First-principles data

Cs2PoI6 (space group Fm-3m), (110)-plane biaxial strain: +1.5%; HSE06; computed electronic band gap: 2.32 eV
K2CuAgHf2O6 (space group Amm2); HSE06; computed electronic band gap: 2.66 eV
Cs2PdO2 (space group Immm), on the lattice of Rb2PdO2; r2SCANh; computed electronic band gap: 2.24 eV
Y5Ti3N8 (space group R-3m), +0.8% [1-100] uniaxial strain; HISS; computed electronic band gap: 0.00 eV
BaMgIn3 (space group I-4m2), -1.5% [100] uniaxial strain; HSE06; computed electronic band gap: 0.00 eV
body-centered cubic Ag, uniaxial [001] strain of +3.6%, laterally clamped; HSE12s; computed electronic band gap: 0.00 eV [experiment: unstrained Ag (Fm-3m): band gap = 0 eV (a metal, no gap)]
TiCo2IrSi5 (space group P3m1), (0001)-plane biaxial strain: -0.5%; HSE06; computed electronic band gap: 0.00 eV
BaCo2Si (space group P6_3/mmc), (0001)-plane biaxial strain: -2.4%; PBEsol+DMFT; computed electronic band gap: 0.00 eV
Nb2MoO8 (space group Cmm2); GW (G0W0 from r2SCAN); computed electronic band gap: 2.69 eV
Mg2ZnP2 (space group Ibam); HSE06; computed electronic band gap: 0.48 eV
Ti4RuCo4Ni (space group P4/mmm); LDA; computed electronic band gap: 0.00 eV
C40 TiSi2, +0.5% [1-100] uniaxial strain; HSEsol; computed electronic band gap: 0.00 eV [experiment: unstrained TiSi2 (face-centred orthorhombic, Fddd): band gap = 0 eV (a metal, no gap)]
wolframite-type ScTaO4, +2.4% [010] uniaxial strain; M06-HF; computed electronic band gap: 12.72 eV
MgPb4S5 (space group R-3m), -0.5% [11-20] uniaxial strain; HSE06; computed electronic band gap: 0.72 eV
CsKTeSe (space group P3m1), -1.2% uniaxial strain along [11-20]; PBEsol0; computed electronic band gap: 2.08 eV
body-centered cubic Nb, shear strain of +1.8% between the [110] and [001] directions; SCAN; computed electronic band gap: 0.00 eV [experiment: unstrained Nb (Im-3m): band gap = 0 eV (a metal, no gap)]